Calculated properties

AgSnCl3 (P1, triclinic) by WC => calculated bandgap 2.45 eV
ScGaAl2N4 (Cmmm, orthorhombic), ε_[100] = -0.75%, uniaxial by DFT (LDA) => calculated bandgap 2.07 eV
magnesium germanium nitride (MgGeN2) (I-42d, tetragonal), pressure: 6 GPa by GLLB-SC => calculated bandgap 4.86 eV [measured: MgGeN2 (Pna21): band gap = 4.28 eV (film, optical transmittance)]
Sc2CuPdAl2 (C2/m, monoclinic) by HISS => calculated bandgap 0.00 eV
SrNiSi (P4/nmm, tetragonal) by TPSS => calculated bandgap 0.00 eV
Ir3PtCu4 (P4/mmm, tetragonal), lattice parameters set to Ir3PtAl4 values by DFT-HSE06 => calculated bandgap 0.00 eV
Pb5S2Se3 (I4/mmm), +1.5% biaxial strain in the (001) plane by DSH+SOC => calculated bandgap 0.26 eV
Y6Co4NiPd (I4/mmm, tetragonal), ε_[100] = +2.4%, uniaxial by DFT-HSE06 => calculated bandgap 0.00 eV
AlGa3P2Sb2 (C2, monoclinic) by DFT (LDA) => calculated bandgap 0.79 eV
NaTaOCl4 (C2), -0.8% biaxial strain in the (100) plane by r2SCAN+D3(BJ) => calculated bandgap 3.19 eV
strontium orthogermanate (Sr2GeO4) (I4/mmm, tetragonal), +2% isotropic strain within the (001) plane by DFT-HSE06 => calculated bandgap 4.39 eV
MnCo2In3 (Cmmm) by DFT-HSE06 (remark: doubtful: the cell isn't fully relaxed) => calculated bandgap 0.00 eV